First-principles data

With DFT-LDA, we obtain for tetragonal ZnO (space group P4/mmm, #123) (ε_biax = -2% in the (001) plane) an energy relative to the unstrained cell of 21.46 meV/atom and a mean in-plane stress, positive in tension of -13.63 GPa.
Calculations on In2GaSb3 (space group P3m1) with DFT-LDA yield a volume of 31.8 Å³ per atom.
Calculations on monoclinic HfWZr2Si4 (space group Pm, #6) with DFT-LDA yield a volume of 15.9 Å³ per atom.
With SevenNet-0 (machine-learned potential), we obtain for ferrite (Fe) a volume of 11.5 Å³ per atom. Experiment gives Fe (Im-3m) a volume of 11.84 Å³/atom (diffraction).
With DFT-LDA, we obtain for hexagonal ReTe2 (space group P6_3/mmc, #194) a volume of 24.1 Å³ per atom.
With PET-MAD-S 1.6 (machine-learned potential), we obtain for Li3In (space group Fm-3m) a volume of 18.3 Å³ per atom.
Calculations on hexagonal Pt2Ge (space group P6_3/mmc, #194) with DFT (PBE) yield a volume of 16.0 Å³ per atom.
With DFT (PBEsol), we obtain for V2NbMoO8 (space group Cmmm) (+1.6% uniaxial strain along [001]) a longest distance from V to its first shell of neighbours of 1.968 Å and a mean transverse strain of -0.455 %.
Calculations on half-Heusler ZrPtGe (space group F-43m, #216) (cell parameters taken from TiPtGe) with B3LYP yield a computed band gap of 2.42 eV.
Calculations on zinc blende InP (space group F-43m, #216) (ε_biax = -1% in the (001) plane) with PET-OMat-S+D3(BJ) (machine-learned potential) yield a volume of 25.3 Å³ per atom. As measured, unstrained InP (F-43m) has a volume of 25.41 Å³/atom (diffraction).
With DFT (PBE), we obtain for tetragonal TbNi9Ge4 (space group I4/mcm, #140) (remark: 4f levels left out) a computed gap between filled and empty bands at the mesh's k-points, which can be wider than the band gap (0 if under 0.1 eV) of 0.00 eV.
Calculations on tetragonal ZnSnO2 (space group P4mm, #99) with rev-vdW-DF2 (remark: doubtful) yield a mean electron mass of 0.54 electron masses.
With DFT (PBEsol), we obtain for scheelite HfGeO4 ([100]–[001] shear strain: +4.5%) (remark: doubtful: the result may have an error that comes from the set-up or the analysis) a mean electron mass of 0.74 electron masses.
With PET-OMat-S (machine-learned potential), we obtain for tetragonal NbWAl6 (space group P4/mmm, #123) (at 8 gigapascals) a lowest optical phonon at the zone centre (negative if imaginary) of 122.6 cm⁻¹.
Calculations on orthorhombic CoAuSn8 (space group C222, #21) (-3% [100] uniaxial strain) with DFT (PBEsol) yield a longest distance from Sn to its first shell of neighbours of 3.227 Å and a mean transverse strain of 0.908 %.
With DFT (PBEsol), we obtain for monoclinic TaNbO5 (space group P2_1/m, #11) ([001]–[010] shear strain: +0.75%) (remark: doubtful) a hole mass (harmonic mean over directions) of 2.279 m_e.